DFT results

LuMoO4 (space group C2/c); r2SCAN+U; maximum local moment m_max 0.49 Bohr magnetons; magnetization 0.00 T; E(lowest non-FM order) − E(FM) -3 meV per magnetic atom
KNi3(PO4)(P2O7) (space group P21/c); r2SCAN+U (remark: the magnetic order is undecided); maximum local moment m_max 1.75 Bohr magnetons; magnetization 0.00 T; E(lowest non-FM order) − E(FM) -1 meV per magnetic atom
Cs2CoSiO4 (space group Cmc21); r2SCAN+U; maximum local moment m_max 2.47 Bohr magnetons; magnetization 0.00 T; E(lowest non-FM order) − E(FM) -2 meV per magnetic atom
Cu2NiSiO5 (space group C2/m); r2SCAN+U (remark: the magnetic order is undecided); maximum local moment m_max 1.65 Bohr magnetons; magnetization 0.00 T; E(lowest non-FM order) − E(FM) -16 meV per magnetic atom
orthorhombic Mn₂ZnN (space group Cmcm); r²SCAN; maximum local moment m_max 3.05 Bohr magnetons; magnetization 0.00 T; magnitude of the spin polarisation of the Fermi-level density of states 0.00 %; E(lowest non-FM order) − E(FM) -248 meV per magnetic atom
tetragonal Fe₄Pt (space group I4/m); r²SCAN; maximum local moment m_max 2.96 Bohr magnetons; magnetization 2.20 T; magnitude of the spin polarisation of the Fermi-level density of states 55 %; E(lowest non-FM order) − E(FM) 129 meV per magnetic atom
rhombohedral NiGe(BO₃)₂ (space group R3̄); HSE; maximum local moment m_max 1.75 Bohr magnetons; magnetization 0.27 T; E(lowest non-FM order) − E(FM) 0.0 meV per magnetic atom
Ti2Zn2In (space group Cmmm); r²SCAN (remark: the magnetic order is undecided); maximum local moment m_max 0.47 Bohr magnetons; magnetization 0.00 T; magnitude of the spin polarisation of the Fermi-level density of states 0.00 %; E(lowest non-FM order) − E(FM) -2 meV per magnetic atom
monoclinic Li₄Ni₃V₃Sb₂O₁₆ (space group Cm); r2SCAN+U (remark: the magnetic order is undecided); maximum local moment m_max 1.66 Bohr magnetons; magnetization 0.04 T; E(lowest non-FM order) − E(FM) 0.0 meV per magnetic atom
trigonal CrNi₃Sb₄ (space group P3̄m1); r²SCAN (remark: the magnetic order is undecided); maximum local moment m_max 3.36 Bohr magnetons; magnetization 0.30 T; magnitude of the spin polarisation of the Fermi-level density of states 12 %; E(lowest non-FM order) − E(FM) 2 meV per magnetic atom
LiTi₂O₄ spinel; r²SCAN (remark: the magnetic order is undecided); maximum local moment m_max 0.20 Bohr magnetons; magnetization 0.09 T; magnitude of the spin polarisation of the Fermi-level density of states 23 %; E(lowest non-FM order) − E(FM) 4 meV per magnetic atom
orthorhombic manganese ferrite (space group Imma); r2SCAN+U; maximum local moment m_max 4.09 Bohr magnetons; magnetization 0.76 T; E(lowest non-FM order) − E(FM) -282 meV per magnetic atom [observed: MnFe2O4 (spinel, Fd-3m): ordered moment = 4.6 μB (for Mn, 4.2 K, tetrahedral A site, neutron diffraction), saturation magnetisation = 0.503 T (298 K)]
Gd3TaO7 (space group Cmcm); r²SCAN (remark: the magnetic order is undecided); maximum local moment m_max 6.88 Bohr magnetons; magnetization 0.55 T; E(lowest non-FM order) − E(FM) -3 meV per magnetic atom
CeZrF7 (space group P21); r2SCAN+rVV10 (remark: the magnetic order is undecided); maximum local moment m_max 0.93 Bohr magnetons; magnetization 0.08 T; E(lowest non-FM order) − E(FM) 0.0 meV per magnetic atom
orthorhombic Gd₃NbO₇ (space group Cmcm); r²SCAN (remark: the magnetic order is undecided); maximum local moment m_max 6.87 Bohr magnetons; magnetization 0.00 T; E(lowest non-FM order) − E(FM) -3 meV per magnetic atom
LaMn2Ge2 (space group I4/mmm); r²SCAN; maximum local moment m_max 3.72 Bohr magnetons; magnetization 0.00 T; magnitude of the spin polarisation of the Fermi-level density of states 0.00 %; E(lowest non-FM order) − E(FM) -113 meV per magnetic atom [observed: ordered moment = 3 μB (for Mn, 2 K, neutron diffraction), net moment = 0.624 μB/atom (roughly, the net moment of a noncollinear order, at 10 K, by SQUID magnetometry, on a single crystal)]
tetragonal Fe₇Ni₅ (space group P4/mmm); r²SCAN; maximum local moment m_max 2.95 Bohr magnetons; magnetization 1.98 T; magnitude of the spin polarisation of the Fermi-level density of states 58 %; E(lowest non-FM order) − E(FM) 19 meV per magnetic atom
NaMnCrF6 (space group P321); r2SCAN+U (remark: the magnetic order is undecided); maximum local moment m_max 4.25 Bohr magnetons; magnetization 0.60 T; E(lowest non-FM order) − E(FM) -1 meV per magnetic atom [observed: NaMnCrF6 (phase not stated): saturation moment per atom = 0.67 μB (4.2 K)]
tetragonal Fe₄Co₅ (space group I4/mmm); r²SCAN; maximum local moment m_max 2.96 Bohr magnetons; magnetization 2.36 T; magnitude of the spin polarisation of the Fermi-level density of states 58 %; E(lowest non-FM order) − E(FM) 225 meV per magnetic atom
hexagonal Co₆Si₂B (space group P6̄2m); r²SCAN; maximum local moment m_max 1.47 Bohr magnetons; magnetization 0.00 T; magnitude of the spin polarisation of the Fermi-level density of states 0.00 %; E(lowest non-FM order) − E(FM) -7 meV per magnetic atom
Sr5FeMo4O15 (space group C2/m); r²SCAN (remark: the magnetic order is undecided); maximum local moment m_max 3.73 Bohr magnetons; magnetization 0.00 T; magnitude of the spin polarisation of the Fermi-level density of states 0.00 %; E(lowest non-FM order) − E(FM) -32 meV per magnetic atom
tetragonal YZrGa (space group I4/mmm); r²SCAN (remark: the magnetic order is undecided); maximum local moment m_max 0.12 Bohr magnetons; magnetization 0.00 T; magnitude of the spin polarisation of the Fermi-level density of states 6 %; E(lowest non-FM order) − E(FM) 2 meV per magnetic atom
tetragonal Ti₅TaCo₄ (space group P4/mmm); r²SCAN (remark: the magnetic order is undecided); maximum local moment m_max 1.41 Bohr magnetons; magnetization 0.27 T; magnitude of the spin polarisation of the Fermi-level density of states 31 %; E(lowest non-FM order) − E(FM) 2 meV per magnetic atom
orthorhombic BaCoF₄ (space group Cmc2₁); r²SCAN; maximum local moment m_max 2.57 Bohr magnetons; magnetization 0.00 T; E(lowest non-FM order) − E(FM) -42 meV per magnetic atom [observed: ordered moment = 3.4 μB (for Co, 4.7 K)]
CaCo2H6 (space group P6/mmm); r²SCAN; maximum local moment m_max 1.09 Bohr magnetons; magnetization 0.41 T; magnitude of the spin polarisation of the Fermi-level density of states 71 %; E(lowest non-FM order) − E(FM) 7 meV per magnetic atom
MnWO4 (space group P2/c); r2SCAN+U+rVV10; maximum local moment m_max 4.16 Bohr magnetons; magnetization 0.00 T; E(lowest non-FM order) − E(FM) -6 meV per magnetic atom [observed: ordered moment = 4.5 μB (wolframite, monoclinic P2/c, for Mn, 9 K, neutron diffraction)]
Na3CrF6 (space group P21/c); r2SCAN+U (remark: the magnetic order is undecided); maximum local moment m_max 2.41 Bohr magnetons; magnetization 0.29 T; E(lowest non-FM order) − E(FM) 0.0 meV per magnetic atom
monoclinic Sr₃VO₆ (space group Cm); HSE; maximum local moment m_max 0.49 Bohr magnetons; magnetization 0.00 T; E(lowest non-FM order) − E(FM) -5 meV per magnetic atom
orthorhombic Pr₄Ga₃Ge (space group Pmm2); r²SCAN (remark: 4f moments left out; the magnetic order is undecided); maximum local moment m_max 0.15 Bohr magnetons; magnetization 0.05 T; magnitude of the spin polarisation of the Fermi-level density of states 34 %; E(lowest non-FM order) − E(FM) 1 meV per magnetic atom
orthorhombic Cs₂VF₅ (space group Pnma); r2SCANh; maximum local moment m_max 1.51 Bohr magnetons; magnetization 0.00 T; E(lowest non-FM order) − E(FM) -6 meV per magnetic atom
monoclinic SrLaMnSbO₆ (space group Pc); HSE; maximum local moment m_max 4.23 Bohr magnetons; magnetization 0.00 T; E(lowest non-FM order) − E(FM) -11 meV per magnetic atom
triclinic Gd₃(BO₃)S₃ (space group P1̄); r²SCAN (remark: the magnetic order is undecided); maximum local moment m_max 6.92 Bohr magnetons; magnetization 0.00 T; E(lowest non-FM order) − E(FM) -2 meV per magnetic atom